Computed values

compound	space group	experiment	theory	result
Bi₄Te₂O₉Br₂	P4mm, No. 99	-	r²SCAN	ε_inf 6.04
NaAlSiO4	Pca21	-	r²SCAN	ε_inf 2.33
K₂Se₅	Cmcm, No. 63	-	r²SCAN	ε_inf 8.35
Pb3(BO3)2	R-3c	-	r²SCAN	ε_inf 4.80; min. optical phonon freq. (Γ point) -21 cm⁻¹; top of the phonon spectrum at Γ with the LO–TO correction applied 1284 cm⁻¹
MgGa₂Te₄	I-4, No. 82	-	r²SCAN	ε_inf 7.57; min. optical phonon freq. (Γ point) 59 cm⁻¹; top of the phonon spectrum at Γ with the LO–TO correction applied 265 cm⁻¹
ordered K₀.₇₅Na₀.₂₅F	R-3m, No. 166	-	r²SCAN	ε_inf 1.93; minimum optical vibrational frequency 67 cm⁻¹; top of the phonon spectrum at Γ with the LO–TO correction applied 355 cm⁻¹; sodium vibration frequency with the remaining atoms frozen 168 cm⁻¹
CsBiSnSe₃	P3m1, No. 156	-	r²SCAN	ε_inf 11.00
Cu₃PS₄	I-42m, No. 121	-	r²SCAN	ε_inf 9.11; min. optical phonon freq. (Γ point) 73 cm⁻¹; top of the phonon spectrum at Γ with the LO–TO correction applied 489 cm⁻¹; inverse effective dielectric constant (1/ε∞ − 1/ε_0) 0.0165
SmBiB₂O₆	P-1, No. 2	-	r²SCAN	ε_inf 4.01; minimum optical vibrational frequency 43 cm⁻¹; top of the phonon spectrum at Γ with the LO–TO correction applied 1162 cm⁻¹; width of the range with a negative dielectric constant within the 770–1250 cm⁻¹ window 10 cm⁻¹
Rb₂Hf₂O₅	C2/m, No. 12	-	r²SCAN	ε_inf 2.98; min. optical phonon freq. (Γ point) -43 cm⁻¹; top of the phonon spectrum at Γ with the LO–TO correction applied 833 cm⁻¹
LuTeCl	P2₁/m, No. 11	-	PBE	ε_inf 4.42; min. optical phonon freq. (Γ point) 39 cm⁻¹; top of the phonon spectrum at Γ with the LO–TO correction applied 220 cm⁻¹
SbI₃	Cc, No. 9	SbI3 (R-3): electronic permittivity = 4.4 (along c)	r²SCAN	ε_inf 7.17
Cs2Bi2ZrO6	R-3m	-	r²SCAN	ε_inf 3.92; minimum optical vibrational frequency -53 cm⁻¹; top of the phonon spectrum at Γ with the LO–TO correction applied 655 cm⁻¹; maximum principal refractive index n_max 2.07; max. principal BEC of Zr 6.56 e
layered perovskite Ca₃Ti₂O₇	-	-	r²SCAN	ε_inf 4.88; min. optical phonon freq. (Γ point) 107 cm⁻¹; top of the phonon spectrum at Γ with the LO–TO correction applied 805 cm⁻¹; lowest polar transverse optical phonon frequency ωTO 125 cm⁻¹; birefringence in the static limit 4.96
Ba₂SrSc₂O₆	I4/mmm, No. 139	-	r²SCAN	ε_inf 3.95; min. optical phonon freq. (Γ point) 69 cm⁻¹; top of the phonon spectrum at Γ with the LO–TO correction applied 662 cm⁻¹; mean wavenumber of the polar vibrational modes 163 cm⁻¹
BaBr₂O₄	C2/m, No. 12	-	r²SCAN	ε_inf 3.49; min. optical phonon freq. (Γ point) 47 cm⁻¹; top of the phonon spectrum at Γ with the LO–TO correction applied 740 cm⁻¹
ZnS	P3m1	ZnS (phase not stated): electronic permittivity = 5.2 (optical dielectric constant)	r²SCAN	ε_inf 5.42; min. optical phonon freq. (Γ point) 14 cm⁻¹; top of the phonon spectrum at Γ with the LO–TO correction applied 343 cm⁻¹
quartz-type GaPO₄	-	electronic permittivity = 2.57 (optical)	r²SCAN	ε_inf 2.60; minimum optical vibrational frequency 53 cm⁻¹; top of the phonon spectrum at Γ with the LO–TO correction applied 1193 cm⁻¹; inverse effective dielectric constant (1/ε∞ − 1/ε_0) 0.205
Na₅Si(PO₄)₃	R32, No. 155	-	r²SCAN	ε_inf 2.44; minimum optical vibrational frequency 47 cm⁻¹; top of the phonon spectrum at Γ with the LO–TO correction applied 1198 cm⁻¹; inverse effective dielectric constant (1/ε∞ − 1/ε_0) 0.310
K₅ReO₆	C2/m, No. 12	-	r²SCAN	ε_inf 3.18; minimum optical vibrational frequency 16 cm⁻¹; top of the phonon spectrum at Γ with the LO–TO correction applied 757 cm⁻¹; vibrational frequency of potassium moving in phase with its own copies 156 cm⁻¹
ordered Na₀.₅Li₀.₅I	Pmc2₁, No. 26	-	r²SCAN	ε_inf 2.78
LaTaO4	Cmc21	LaTaO4 (monoclinic P21/c): electronic permittivity = 4.63 (ceramic, 300 K, infrared reflectivity fit)	r²SCAN	ε_inf 4.71
K₂NiP₂	Cmcm, No. 63	-	r²SCAN	ε_inf 7.27; minimum optical vibrational frequency 83 cm⁻¹; top of the phonon spectrum at Γ with the LO–TO correction applied 503 cm⁻¹; maximum principal refractive index n_max 3.26; average Born effective charge of Ni -0.45 e
Li2GeO3	Cmc21	-	r²SCAN	ε_inf 2.86; min. optical phonon freq. (Γ point) 155 cm⁻¹; top of the phonon spectrum at Γ with the LO–TO correction applied 903 cm⁻¹; mean wavenumber of the polar vibrational modes 416 cm⁻¹